crystal & symmetry & system & method & remark & result & measured \\
\hline
B3 beryllium sulfide & - & +0.75% equibiaxial strain in (110) & PBEsol & - & mean atomic volume 14 Å^3/atom & - \\
Au$_{2}$BO$_{4}$Sc & I$\bar{4}$ & fixed Ag$_{2}$ScBO$_{4}$ cell & r²SCAN & - & average nearest-neighbor distance ⟨d$_{NN}$⟩ 1.763 Å; avg. NN distance at the Au site (4 neighbors) 2.388 Å & - \\
AuCaGeZn$_{2}$ & I4mm & - & r²SCAN & - & mean density of states in a window of roughly ±0.2 eV centred on E$_{F}$ 0.299 states/eV per atom & - \\
Al$_{2}$BiLaO$_{6}$ & R3 & - & r²SCAN & - & length of lattice vector a 5.371 Å; lattice parameter c 13.15 Å; density 7.547 g/cm³; average nearest-neighbor distance ⟨d$_{NN}$⟩ 1.999 Å; smallest first-neighbour distance of aluminum 1.877 Å; maximum distance from Al to its first-shell neighbors 1.950 Å & - \\
Ca2PdRh & Fm-3m & - & PBEsol & doubtful & ⟨v$_{F}$⟩ 7.174 10⁵ m/s & - \\
Ga$_{2}$Se$_{5}$ & C2/m & - & rMGGAC & - & direction-averaged hole mass m$_{h}$ (harmonic mean) 0.469 m0 & - \\
CsBrF2 & Pnnm & at 2 GPa & HSE06 & - & calculated E$_{g}$^dir 5.283 eV & - \\
YNiIn2 & Cmcm & - & HISS & - & calculated VBM–CBM gap 0.0 eV & - \\
B$_{2}$NP & Pmn2$_{1}$ & uniaxial [010] strain of -1.5% & PET-OMat-S (machine-learned potential) & - & mean atomic volume 9 Å^3/atom & - \\
In3BPSb3 & R3m & - & PBEsol & - & formation energy from the elements 0.2 eV/atom & - \\
C$_{2}$CuNa & P4/mmm & +1% equibiaxial strain in (110) & r2SCAN+D4 & - & mean atomic volume 17 Å^3/atom & - \\
Pd2In3 & P-3m1 & +2% uniaxial strain along [11-20] & HSE06 & - & mean atomic volume 20 Å^3/atom & - \\
Al$_{3}$As$_{3}$In$_{2}$P$_{2}$ & Imm2 & at 8 gigapascals & r²SCAN & - & maximum distance from P to its first-shell neighbors 2.466 Å; relative volume variation -8.617 % & - \\
Mg2Cd3ZnO6 & C2 & - & PBEsol0 & - & calculated VBM–CBM gap 3.1 eV & - \\
Br$_{4}$HgNa$_{2}$ & Cmmm & - & PBEsol & - & formation energy from the elements -1.2 eV/atom & - \\
Cd$_{3}$MgS$_{3}$Te & R3m & - & PBEsol & - & lowest zone-center optical phonon frequency (negative if imaginary) 45.74 cm-1 & - \\
C$_{3}$Si$_{3}$Sn$_{2}$ & Pm & - & HSE06 & - & lowest zone-center optical phonon frequency (negative if imaginary) 87.49 cm-1 & - \\
S$_{2}$Se$_{2}$Te$_{2}$Ti$_{3}$ & P3m1 & - & HSE06+D3(BJ) & - & mean atomic volume 21 Å^3/atom & - \\
Ca$_{3}$Hg$_{2}$P$_{4}$ & C2/m & fixed Ca$_{3}$Zn$_{2}$P$_{4}$ cell & r2SCAN+D3(BJ)-ATM & - & mean density of states in a window of roughly ±0.2 eV centred on E$_{F}$ 0.078 states/eV per atom & - \\
alpha-vanadium pentoxide & Pmmn & - & r2SCAN+D3(BJ) & - & mean atomic volume 12 Å^3/atom & volume = 12.65 Å³/atom (diffraction) \\
1T-hafnium disulfide & P$\bar{3}$m1 & uniaxial [1$\bar{1}$00] strain of +2.4% & r2SCAN+D3(BJ) & - & calculated E$_{g}$^dir 2.086 eV & - \\
NiSeTe & P3m1 & fixed PdTeSe cell & r²SCAN & - & phonon contribution to the basal-plane electrical resistivity at 300 K 37.49 uOhm cm; phonon contribution to the c-axis resistivity at 300 K 45.62 uOhm cm; λ$_{e}$-ph 0.514; electron mean free path λ (300 K) 4.798 nm & - \\
Nb$_{2}$Pd & I4/mcm & -1.6% equibiaxial strain in (001) & optB86b-vdW & - & mean density of states in a window of roughly ±0.2 eV centred on E$_{F}$ 1.127 states/eV per atom; E$_{strain}$ 10.66 meV/atom; average in-plane stress (tensile positive) -6.122 GPa & - \\
Al$_{3}$HfN$_{3}$Zr$_{5}$ & Cm & - & PBEsol & without LO-TO splitting & highest Γ-point phonon frequency 543 cm-1 & - \\